Nb3Sb (space group Pm-3n) was studied in r²SCAN, where its resistivity at 300 K equals 69.0 μΩ cm. As measured, Nb3Sb (Pm-3n) has a resistivity of 70 μΩ cm (single crystal, 295 K, spot-welded leads).

Pt2 Ta1 (space group Cmcm) was studied in r²SCAN, where its resistivity at 300 K equals 23.0 μΩ cm.

Within r²SCAN, Mg1 Rh3 Y3 Zn2 (space group Amm2) is found to have a resistivity at 300 K of 35.0 μΩ cm.

Within r²SCAN, Al7 Au3 Pr1 (space group R-3c) is found to have a resistivity at 300 K of 17.0 μΩ cm.

ordered W0.75Mo0.25 (space group I4/mmm) was studied in PBEsol + spin-orbit coupling, where its resistivity at 300 K equals 6.1 μΩ cm.

Ga1 Mn1 Ni2 (space group I4/mmm) was studied in PBEsol, where its resistivity at 300 K equals 7.4 μΩ cm. As measured, Ga1 Mn1 Ni2 (phase not stated) has a resistivity of 70 μΩ cm (single crystal, commercial magnetic shape memory alloy, nominal composition).

Within PBEsol, Au1 Mn1 Pd2 (space group P4/mmm) is found to have a resistivity at 300 K of 3.7 μΩ cm.

Within r²SCAN, P6 Pd20 Y3 (space group Fm-3m) is found to have a resistivity at 300 K of 70.0 μΩ cm.

Cu1 Sn2 Zr1 (space group P4/nmm) was studied in PBEsol + spin-orbit coupling, where its resistivity at 300 K equals 30.0 μΩ cm.

Within r²SCAN, Ba3 Ga4 Si2 (space group C2/m) is found to have a resistivity at 300 K of 130.0 μΩ cm.

Ni1 Si3 Y1 (space group Cmmm) was studied in r²SCAN, where its resistivity at 300 K equals 29.0 μΩ cm.

In1 Pt1 Tb1 (space group P-62m) was studied in r²SCAN, where its resistivity at 300 K equals 49.0 μΩ cm.

Within PBEsol, Mn2 Te4 Zn1 (space group Fd-3m) is found to have a resistivity at 300 K of 70.0 μΩ cm.

SrYPt2As2 (space group P63/mmc) was studied in r²SCAN, where its resistivity at 300 K equals 32.0 μΩ cm.

Within PBEsol + spin-orbit coupling, As6 Ir7 Mg4 (space group Im-3m) is found to have a resistivity at 300 K of 89.0 μΩ cm.

Within r²SCAN, Al1 O1 Sc3 (space group Cmcm) is found to have a resistivity at 300 K of 38.0 μΩ cm.